| Crystal | Symmetry | System | Method | Volume [Å3/atom] | experiment |
|---|---|---|---|---|---|
| VTaN2 | No. 44 | - | DFT (r2SCAN) | 9.7 | - |
| AlSc2N3 | No. 71 | - | DFT (PBEsol) | 10.3 | - |
| HgSr | No. 221 | - | PET-OMAD-S (machine-learned potential) | 30.0 | volume = 30.16 Å³/atom (diffraction) |
| Ge3Si | P3m1 | - | GFN1-xTB (tight binding) | 23.7 | - |
| wurtzite ZnTe | No. 186 | +1.6% uniaxial strain along [0001] | DFT (PBEsol) | 28.0 | unstrained ZnTe (P63mc): volume = 27.59 Å³/atom (diffraction) |
| Ga2AlNAs2 | I-4m2 | +1% biaxial strain in the (001) plane | DFT (PBE) | 19.5 | - |
| LuNaS2 | No. 12 | - | DFT (PBEsol) | 21.2 | LuNaS2 (R-3m): volume = 21.69 Å³/atom (300 K, diffraction) |
| LiH | Fm-3m | - | PET-OMAD-S (machine-learned potential) | 7.8 | volume = 8.45 Å³/atom (diffraction) |
| B2 CsI | - | - | DFT (PBEsol) | 46.0 | volume = 47.62 Å³/atom (diffraction) |
| LiRhAl2 | Fm-3m | - | DFT (PBEsol) | 13.4 | volume = 13.35 Å³/atom (diffraction) |
| ZrSb | No. 225 | - | DFT (r2SCAN) | 25.0 | - |
| Zr2Nb2CN | No. 99 | - | PET-MAD-S 1.6 (machine-learned potential) | 15.2 | - |
| Al2NP | No. 160 | -2.4% biaxial strain in the (0001) plane | vdW-DF-C09 | 14.7 | - |
| diamond (C) | - | at 5 GPa | non-SCC DFTB (tight binding) | 5.6 | C (Fd-3m) at ambient pressure: volume = 5.67 Å³/atom (323 K, diffraction) |
| zinc-blende GaAs | - | +2.4% uniaxial strain along [110] | rSCAN | 23.2 | unstrained GaAs (F-43m): volume = 22.59 Å³/atom (diffraction) |
| MgGeN2 | P3m1 | - | PBE+D3 | 12.2 | - |
| ordered Ge0.125Si0.875 | No. 115 | - | GFN1-xTB (tight binding) | 22.2 | - |
| ZnKP | No. 194 | - | PET-OMAD-S (machine-learned potential) | 23.7 | volume = 24.48 Å³/atom (diffraction) |
| InI | No. 63 | at 1 GPa | DFT (LDA) | 31.7 | InI (Cmcm) at ambient pressure: volume = 37.35 Å³/atom (diffraction) |
| Cu3Pt | No. 187 | - | PET-OMat-S (machine-learned potential) | 13.0 | - |
| Ta2NbCN2 | P-6m2 | - | DFT (PBEsol) | 10.8 | - |
| ordered Ta0.5Nb0.5 | No. 221 | - | PET-OMAD-S (machine-learned potential) | 17.6 | - |
| CdCN2 | No. 166 | - | optB88-vdW | 13.6 | volume = 13.10 Å³/atom (diffraction) |
| PbNa | No. 123 | - | DFT (LDA) | 26.0 | PbNa (I41/acd): volume = 31.04 Å³/atom (diffraction) |
| Mg2CaSb2 | No. 164 | - | PBEsol+D3(BJ) | 26.4 | volume = 28.51 Å³/atom (diffraction) |
| AlB2-type ScB2 | - | at 10 GPa | PET-OMAD-S (machine-learned potential) | 9.3 | ScB2 (P6/mmm) at ambient pressure: volume = 10.08 Å³/atom (diffraction) |
| LiHF2 | No. 140 | - | DFT (PBE) | 8.1 | - |
| ordered Ge0.25Si0.75 | No. 42 | -1% uniaxial strain along [100] | DFT (r2SCAN) | 21.7 | - |
| WTiN | No. 156 | - | DFT (r2SCAN) | 12.1 | - |
| ZnGeN2 | No. 166 | -3.6% biaxial strain in the (0001) plane | DFT (PBE) | 9.4 | unstrained ZnGeN2 (Pna21): volume = 11.40 Å³/atom (diffraction) |
| NiRuSi2 | No. 123 | - | AM05 | 11.6 | - |
| Al3Pt | No. 187 | - | vdW-DF2 | 17.5 | - |